DFT results

Q: What does DFT-PBEsol give for SnSiGe2(11-20) [R3m] (slab thickness 8.2 Å, H-passivated)?
A: The VBM depth below vacuum is 4.51 eV.

Q: What does DFT-PBE give for a (010) slab of brookite (titania) (film 9.3 angstroms in thickness)?
A: The VBM depth below vacuum is 7.89 eV.
As measured, TiO2 (phase not stated) has an ionisation energy of 7.3 eV.

Q: What does DFT (LDA) give for the (11-20) surface of Zn2STe [P3m1] (4.0 Å film)?
A: The VBM depth below vacuum is 5.96 eV.

Task: estimate the DFT-PBE result for the (001) surface of Ba5P4 [Pnma] (8.4 Å film).
Answer: VBM depth below vacuum 2.15 eV

Task: estimate the DFT-PBE result for SiSn(001) [Pmma] (slab thickness 12.1 Å, H-passivated).
Answer: VBM depth below vacuum 4.28 eV

Task: estimate the DFT-PBE result for SrSnS3(010) [Pnma] (film 7.7 angstroms in thickness).
Answer: VBM depth below vacuum 5.47 eV

Task: estimate the HSE06@PBE result for alpha-cristobalite germania(001) (film 9.0 angstroms in thickness).
Answer: VBM depth below vacuum 9.39 eV

Task: estimate the DFT-PBEsol result for HfZr2S6(11-20) [P-3m1] (film 4.7 angstroms in thickness).
Answer: VBM depth below vacuum 5.08 eV

Q: What does RPBE give for a freestanding sheet of InGaS2?
A: The VBM depth below vacuum is 6.31 eV.

Task: estimate the PBE+D3(BJ) result for LaAgZnAs2(11-20) [P3m1] (film 8.6 angstroms in thickness).
Answer: VBM depth below vacuum 3.78 eV

Task: estimate the PBE0@PBE result for a freestanding sheet of boron nitride (BN) [P-6m2] (4-layer-thick film) (remark: doubtful).
Answer: VBM depth below vacuum 7.05 eV

Q: What does HSE03 give for a freestanding sheet of Tl4HF3 (remark: doubtful)?
A: The VBM depth below vacuum is 4.66 eV.

Q: What does DFT-PBEsol give for the (001) surface of Ta3N5 [Cmcm] (10.2 Å film)?
A: The VBM depth below vacuum is 4.77 eV.
In experiments on Ta3N5 (orthorhombic, Cmcm), the ionisation energy is 6.2 eV (nanostructure, UPS).

Task: estimate the DFT (LDA) result for a freestanding sheet of GeBi2Te4 [R3m] (1L) (remark: doubtful).
Answer: VBM depth below vacuum 5.46 eV

Task: estimate the DFT (r2SCAN) result for Hg5S3Te2(11-20) [R3m] (film 6.6 angstroms in thickness).
Answer: VBM depth below vacuum 5.65 eV

Q: What does DFT-PBEsol give for In3PAs2(11-20) [P3m1] (film 4.3 angstroms in thickness)?
A: The VBM depth below vacuum is 5.20 eV.

Q: What does PBE+D3(BJ) give for a freestanding sheet of LiBiCl2Br2 [Cmmm] (2-layer-thick film)?
A: The VBM depth below vacuum is 6.79 eV.

Q: What does DFT (LDA) give for diamond-cubic germanium(001) (slab thickness 7.1 Å, H-passivated)?
A: The VBM depth below vacuum is 4.99 eV.

Q: What does DFT (r2SCAN) give for indium(III) antimonide-I(110) (film 4.7 angstroms in thickness)?
A: The VBM depth below vacuum is 5.01 eV.
In the lab, the (110) surface of InSb (F-43m) shows an ionisation energy of 4.77 eV (single crystal, (110) face, photoelectric threshold).

Q: What does DFT-PBE give for Tl3AsSe2S(010) [Cm] (film 14.4 angstroms in thickness)?
A: The VBM depth below vacuum is 4.57 eV.

Task: estimate the BLYP+D3 result for a freestanding sheet of ZnPS3 [C2/m] (2-layer-thick film).
Answer: VBM depth below vacuum 5.73 eV

Q: What does PBE+D3 give for wurtzite gallium(III) arsenide(10-10) (film 14.1 angstroms in thickness)?
A: The VBM depth below vacuum is 4.89 eV.
In the lab, GaAs (F-43m) shows an ionisation energy of 5.5 eV (photoemission threshold).

Q: What does HSE06@PBE give for the (100) surface of Sr2ZrSnO6 [I4/m] (5.8 Å film)?
A: The VBM depth below vacuum is 6.62 eV.

Task: estimate the DFT-PBE result for a (100) slab of yttrium tantalate (YTaO4) [P2_1] (film 15.5 angstroms in thickness).
Answer: VBM depth below vacuum 6.76 eV

Task: estimate the PBEsol+D3+SOC result for the (0001) surface of GaP [R-3m] (6.3 Å film).
Answer: VBM depth below vacuum 4.62 eV
In the lab, GaP (F-43m) shows an ionisation energy of 5.86 eV.

Task: estimate the DFT (LDA) result for a sheet of WTeS [C2/m] (2 layers).
Answer: VBM depth below vacuum 4.89 eV

Task: estimate the DFT-PBEsol result for GaAlN2(11-20) [P3m1] (film 6.3 angstroms in thickness).
Answer: VBM depth below vacuum 5.91 eV

Task: estimate the rSCAN result for a freestanding sheet of MoSeTe [P-3m1] (3-layer-thick film) (remark: doubtful).
Answer: VBM depth below vacuum 4.38 eV

Task: estimate the DFT (LDA) result for a (100)-cut slab of germanium monotelluride (GeTe) (≈12 Å thick, Ge → Sn substitution at the outermost Ge sites).
Answer: VBM depth below vacuum 4.09 eV

Q: What does hybrid DFT (HSE06) give for Sr2FeH6(111) [Fm-3m] (film 4.3 angstroms in thickness) (remark: doubtful)?
A: The VBM depth below vacuum is 3.60 eV.

Task: estimate the DFT-PBE result for a (11-20) slab of lanthanum lutetium oxide (LaLuO3) [P3m1] (film 7.5 angstroms in thickness).
Answer: VBM depth below vacuum 4.17 eV

Task: estimate the hybrid DFT (HSE06) result for a (001)-cut slab of silicon dioxide (SiO2) (≈8 Å thick, Si → Sn substitution at the outermost Si sites).
Answer: VBM depth below vacuum 5.78 eV